According to r²SCAN, Ag1 Al1 Cd2 Te4 (space group I-42m, no. 121) (at 3 GPa) has an a-axis lattice constant of 6.344 Å, a c-axis length of 12.33 Å, a calculated density of 5.821 g/cm^3, a mean NN distance of 2.658 Å, a shortest bond length from Te to its first coordination sphere of 2.592 Å and a distance from Te to its farthest first-shell neighbor of 2.777 Å.
According to HSE, ZnAlSbSe (space group R3m) has an a-axis lattice constant of 4.232 Å, a c-axis length of 20.43 Å, a calculated density of 4.607 g/cm^3, a mean NN distance of 2.518 Å and a mean Sb–neighbor distance (4 nearest neighbors) of 2.615 Å.
At the r²SCAN level, Cu2 Si1 (space group Immm, no. 71) shows an a-axis lattice constant of 2.725 Å, a length of lattice vector b of 3.553 Å, a c-axis length of 7.412 Å, a calculated density of 7.179 g/cm^3 and a mean NN distance of 2.468 Å.
At the r²SCAN level, Hf1 In1 Zr1 (space group P4/nmm, no. 129) shows an a-axis lattice constant of 4.210 Å, a c-axis length of 7.827 Å, a calculated density of 9.204 g/cm^3 and a mean NN distance of 2.993 Å.
At the HSE level, In2Al5Sb4As3 (space group R3m) (at 2 GPa) shows an a-axis lattice constant of 4.256 Å, a c-axis length of 72.86 Å, a calculated density of 4.690 g/cm^3, a mean NN distance of 2.541 Å, a shortest bond length from Sb to its first coordination sphere of 2.620 Å and a distance from Sb to its farthest first-shell neighbor of 2.793 Å.
According to r²SCAN, B8 Nb1 V1 (space group C2/m, no. 12) (at 12 GPa) has an a-axis lattice constant of 5.721 Å, a length of lattice vector b of 5.679 Å, a c-axis length of 5.718 Å, a calculated density of 4.704 g/cm^3, a mean NN distance of 1.858 Å and a shortest bond length from V to its first coordination sphere of 2.141 Å.
At the r²SCAN level, MgTi2O4 spinel (space group Fd-3m, no. 227) shows an a-axis lattice constant of 8.454 Å, a calculated density of 4.046 g/cm^3, a mean NN distance of 1.979 Å, a shortest bond length from O to its first coordination sphere of 1.952 Å and a distance from O to its farthest first-shell neighbor of 2.046 Å. Experimentally, it has a = 8.474 Å (spinel, powder) and a density of 4.05 g/cm³ (spinel, pycnometry).
According to r²SCAN, C2 In1 Se1 Zr4 (space group P-6m2, no. 187) has an a-axis lattice constant of 3.421 Å, a c-axis length of 13.79 Å, a calculated density of 6.921 g/cm^3 and a mean NN distance of 2.486 Å.
At the r²SCAN level, VRhZn (space group P4/nmm) (-3% biaxial strain in the (001) plane) shows an a-axis lattice constant of 2.884 Å, a c-axis length of 9.483 Å, a calculated density of 9.231 g/cm^3, a mean NN distance of 2.560 Å, a shortest bond length from Zn to its first coordination sphere of 2.621 Å and a distance from Zn to its farthest first-shell neighbor of 3.295 Å.
According to r²SCAN, Y4RuCo (space group I422) has an a-axis lattice constant of 6.779 Å, a c-axis length of 6.249 Å, a calculated density of 5.963 g/cm^3, a mean NN distance of 2.933 Å and a mean Co–neighbor distance (10 nearest neighbors) of 2.971 Å.
At the HSE06+D3 level, montroydite (HgO) (space group Pnma) (-2% biaxial strain in the (001) plane) shows an a-axis lattice constant of 6.515 Å, a length of lattice vector b of 5.602 Å, a c-axis length of 3.698 Å, a calculated density of 10.66 g/cm^3, a mean NN distance of 2.029 Å and a shortest bond length from Hg to its first coordination sphere of 2.029 Å. In the lab, HgO (Pnma) shows a = 6.612, b = 5.52, c = 3.521 Å (on the paper's own axes). In the lab, unstrained HgO (Pnma) shows a density of 11.14 g/cm³ (293 K, red form).
According to r²SCAN, CaMg2N2 (calcium magnesium nitride) (space group P-3m1, no. 164) has an a-axis lattice constant of 3.530 Å, a c-axis length of 6.059 Å, a calculated density of 2.963 g/cm^3, a mean NN distance of 2.212 Å and a mean Ca–neighbor distance (6 nearest neighbors) of 2.606 Å. Experimentally, it has a = 3.54, c = 6.091 Å.
At the r²SCAN level, Ni1 Sn1 (space group P63/mmc, no. 194) shows an a-axis lattice constant of 3.946 Å, a c-axis length of 5.043 Å, a calculated density of 8.663 g/cm^3 and a mean NN distance of 2.563 Å. Experiment gives it a = 4.089, c = 5.184 Å (NiAs type).
At the r²SCAN level, Ga5AlN6 (space group Cmmm) (+2% biaxial strain in the (001) plane) shows an a-axis lattice constant of 4.273 Å, a length of lattice vector b of 12.83 Å, a c-axis length of 4.112 Å, a calculated density of 6.771 g/cm^3, a mean NN distance of 2.056 Å and a shortest bond length from Al to its first coordination sphere of 2.056 Å.
At the HSE06+D3 level, Bi1 F6 N1 O2 (space group Cmmm, no. 65) (at 3 GPa) (remark: doubtful: two programs disagree under rVV10) shows an a-axis lattice constant of 6.856 Å and a volume change of -12.34 %.
At the HSE level, Ca1 H1 Mg1 P1 (space group R-3m, no. 166) shows an a-axis lattice constant of 4.198 Å, a c-axis length of 29.16 Å, a calculated density of 2.157 g/cm^3, a mean NN distance of 2.265 Å, a shortest bond length from P to its first coordination sphere of 2.517 Å and a distance from P to its farthest first-shell neighbor of 2.517 Å.
At the r²SCAN level, As1 Ga2 In3 N4 (space group R3m, no. 160) (+2.25% uniaxial strain along [0001]) shows an a-axis lattice constant of 3.528 Å, a c-axis length of 45.07 Å, a calculated density of 6.306 g/cm^3, a mean NN distance of 2.097 Å, a shortest bond length from N to its first coordination sphere of 1.931 Å and a distance from N to its farthest first-shell neighbor of 2.205 Å.
At the GGA-PBEsol level, B1 In2 P3 (space group I-4m2, no. 119) (-3.6% biaxial strain in the (001) plane) shows an a-axis lattice constant of 3.611 Å, a c-axis length of 17.65 Å, a calculated density of 4.811 g/cm^3, a mean NN distance of 2.269 Å, a shortest bond length from B to its first coordination sphere of 2.082 Å and a distance from B to its farthest first-shell neighbor of 2.082 Å.
At the r²SCAN level, Ge6 Si1 Sn1 (space group I-4, no. 82) shows an a-axis lattice constant of 5.754 Å, a c-axis length of 11.50 Å, a calculated density of 5.082 g/cm^3, a mean NN distance of 2.460 Å, a shortest bond length from Ge to its first coordination sphere of 2.426 Å and a distance from Ge to its farthest first-shell neighbor of 2.611 Å.
At the r²SCAN level, A15 vanadium-gallium shows an a-axis lattice constant of 4.754 Å, a calculated density of 6.881 g/cm^3 and a mean NN distance of 2.447 Å. When V3Ga (Pm-3n) is measured, a = 4.82 Å (powder) and the density is 6.64 g/cm³ (x-ray lattice parameters).
According to HSE, Al1 Ga1 In3 N5 (space group Cm, no. 8) (at 4 GPa) has an a-axis lattice constant of 11.13 Å, a length of lattice vector b of 3.325 Å, a c-axis length of 8.188 Å, a calculated density of 6.458 g/cm^3, a mean NN distance of 1.972 Å and an average of the 4 shortest interatomic distances from the N site of 2.049 Å.
According to r2SCAN+D3(BJ), Ge2 S1 Te3 (space group Cm, no. 8) (+1.6% biaxial strain in the (001) plane) (remark: doubtful: a label or description may not fit the structure that was computed) has an a-axis lattice constant of 11.70 Å, a c-axis length of 6.674 Å, a calculated density of 4.466 g/cm^3, a mean NN distance of 2.429 Å, a shortest bond length from Ge to its first coordination sphere of 2.262 Å and a distance from Ge to its farthest first-shell neighbor of 2.262 Å.
According to r²SCAN, Ag2 Ga1 In1 O4 (space group P-3m1, no. 164) has an a-axis lattice constant of 3.134 Å, a c-axis length of 12.59 Å, a calculated density of 7.200 g/cm^3 and a mean NN distance of 2.079 Å.
According to r²SCAN, Ti2RuRh (space group Fm-3m) has an a-axis lattice constant of 6.150 Å, a calculated density of 8.557 g/cm^3 and a mean NN distance of 2.663 Å.
At the r²SCAN level, BaPtGaSn2 (space group I4mm) shows an a-axis lattice constant of 4.791 Å, a c-axis length of 11.00 Å, a calculated density of 8.413 g/cm^3 and a mean NN distance of 2.778 Å.
According to r²SCAN, ZnMoN2 (space group P63/mmc) (+0.5% biaxial strain in the (0001) plane) has an a-axis lattice constant of 2.924 Å, a c-axis length of 10.69 Å, a calculated density of 7.947 g/cm^3, a mean NN distance of 2.138 Å, a shortest bond length from Mo to its first coordination sphere of 2.124 Å and a distance from Mo to its farthest first-shell neighbor of 2.124 Å.
At the r²SCAN level, BaSnF6 (space group R-3) shows an a-axis lattice constant of 7.408 Å, a c-axis length of 7.383 Å, a calculated density of 5.254 g/cm^3 and a mean NN distance of 2.077 Å. In experiments on it, a = 7.428, c = 7.418 Å (single crystal, single-crystal X-ray diffraction).
According to GGA-PBEsol, TiNbWN3 (space group Cm) has an a-axis lattice constant of 7.493 Å, a length of lattice vector b of 2.873 Å, a c-axis length of 5.703 Å, a calculated density of 10.14 g/cm^3, a mean NN distance of 2.140 Å and a lattice parameter β (conventional cell) of 102.2 deg.
At the r²SCAN level, Na2ZnSiS2Se2 (space group Fmm2) shows an a-axis lattice constant of 7.539 Å, a length of lattice vector b of 7.758 Å, a c-axis length of 13.25 Å, a calculated density of 3.099 g/cm^3, a mean NN distance of 2.353 Å and a shortest bond length from Si to its first coordination sphere of 2.147 Å.
At the r²SCAN level, PbSe2 (space group I4/mcm) shows an a-axis lattice constant of 6.477 Å, a c-axis length of 7.804 Å, a calculated density of 7.408 g/cm^3, a mean NN distance of 2.653 Å, a shortest bond length from Se to its first coordination sphere of 2.377 Å and a distance from Se to its farthest first-shell neighbor of 2.377 Å. Experiment gives PbSe2 (I4/mcm) a = 6.427, c = 7.703 Å (powder X-ray diffraction).
According to r²SCAN, Ag1 In3 La2 (space group Cm, no. 8) has an a-axis lattice constant of 11.44 Å, a length of lattice vector b of 4.974 Å, a c-axis length of 7.913 Å, a calculated density of 7.370 g/cm^3, a mean NN distance of 3.014 Å and a lattice parameter β (conventional cell) of 133.1 deg.
At the HSE level, Cu1 O1 Te1 Y1 (space group P4/nmm, no. 129) (at 5 GPa) shows an a-axis lattice constant of 3.927 Å, a c-axis length of 9.154 Å, a calculated density of 6.965 g/cm^3, a mean NN distance of 2.428 Å and an average of the 4 shortest interatomic distances from the Te site of 2.622 Å.